formula & symmetry & system & method & remark & result & lab value \\
\hline
CdZnSeTe(112̄0) & R3m & slab thickness = 6.4 Å & r2SCAN & - & CBM depth below vacuum 3.73 eV & - \\
In₃Al₂PAs₄ & Cm & Sn_{As} (site 1 of 4), 1 of 12 replaced & HSE06 & doubtful: the k-mesh, or the interpolation on it, may be too coarse & cell spin magnetic moment 0.000 Bohr magnetons; largest on-site spin moment 0.000 Bohr magnetons & - \\
beta-tin nitride(0001) & - & slab thickness = 8.6 Å & r2SCAN & - & ionization potential (IP) 5.92 eV & Sn3N4 (Fd-3m): ionisation energy = 5.9 eV (film) \\
4H-silver(0001) & P6₃/mmc & slab thickness = 11.7 Å & PBEsol & - & mean nearest-neighbour distance 2.860 angstrom; slab thickness between the outermost nuclei 9.327 angstrom; smallest interatomic separation 2.859 angstrom & - \\
ZrO₂ (zirconia) & Pca2₁ & (100) surface, slab thickness = 10.6 Å & revPBE & doubtful: it includes the strain energy of another functional's geometry & surface energy 0.98 J/m^2 & ZrO2 (amorphous): mean surface energy = 0.5 J/m² (surface in air, drop solution calorimetry) \\
ilmenite-type LiTaO3 & R-3 & (0001) surface, 19.3 Å film & LDA & - & CBM depth below vacuum 2.70 eV & - \\
Cd₂Hg₂SeTe₃ & R3m & - & PBE & - & theoretical gap between the highest occupied and lowest unoccupied levels 0.000 eV & - \\
KSbS₂(001) & C2/c & slab thickness = 11.7 Å & LAK & - & ionization potential (IP) 4.87 eV & - \\
AgAl & - & (112̄0)-oriented slab, thickness ~9 Å, Sn replacing the outermost Al atoms & LDA & doubtful & density of states within about 0.2 eV of the Fermi energy 0.408 states/eV per atom & - \\
θ-Al₂Cu(101) & - & slab thickness = 9.4 Å & r2SCAN+D3(BJ) & - & density of states within about 0.2 eV of the Fermi energy 0.348 states/eV per atom & - \\
Sb2S3 & R-3m & sheet, 1 layer & PBE+D3 & - & theoretical band gap 0.76 eV & bulk Sb2S3 (orthorhombic stibnite, Pnma): band gap = 1.7 eV (single crystal, optical absorption) \\
CuInP₂Se₆ (CIPSe) & P3̄1c & isolated sheet, 1 ML & PBE+D3(BJ) & - & ionization potential (IP) 5.00 eV & - \\
KYS₂(112̄0) & R3̄m & slab thickness = 8.1 Å & revPBE & doubtful: it includes the strain energy of another functional's geometry & surface energy 0.53 J/m^2 & - \\
calcite-type indium borate & - & V_{In}⁰, 40-atom supercell, referenced to the pure elements & SevenNet-0 (machine-learned potential) & - & E_f 8.87 eV & - \\
wurtzite cadmium selenide(112̄0) & - & slab thickness = 4.3 Å & PBEsol & - & CBM depth below vacuum 3.75 eV & CdSe (P63mc): electron affinity = 4.87 eV (photoemission ionisation energy minus band gap) \\
Sn4Se7S & P3m1 & - & rVV10 & - & volume 26.6 Å^3/atom & - \\
Hf₃ZrSeS₇ & - & isolated sheet & PBEsol & doubtful: it includes the strain energy of another functional's geometry & formation energy from the elements -1.55 eV per atom & - \\
TiS & - & (10-10) film, about 8 Å thick, with Te for the outermost S & revPBE & - & work function Φ 3.89 eV & - \\
WMoC(001) & P2₁2₁2 & slab thickness = 6.0 Å & PBEsol & - & density of states within about 0.2 eV of the Fermi energy 0.679 states/eV per atom & - \\
HfTi3CN & Amm2 & neutral Hf vacancy, 24-atom cell & PBEsol & - & avg. 1NN radial relaxation around the defect (+ outward, − inward) 0.042 angstrom; displacement d_max of the most displaced host atom 0.102 angstrom & - \\
VMoGe₄(010) & P2₁/m & slab thickness = 3.4 Å & PBE & - & mean nearest-neighbour distance 2.532 angstrom; slab thickness between the outermost nuclei 1.956 angstrom; smallest interatomic separation 2.513 angstrom & - \\
calcite calcium carbonate & R3̄c & - & HSE06@PBE & - & theoretical band gap 7.22 eV & - \\
TiHfGe₂Si₂ & F222 & - & PBEsol & - & volume 15.6 Å^3/atom & - \\
Y₂GaSn₂As(010) & Amm2 & slab thickness = 4.4 Å & MACE-MPA-0 (machine-learned potential) & - & surface energy 0.73 J/m^2 & - \\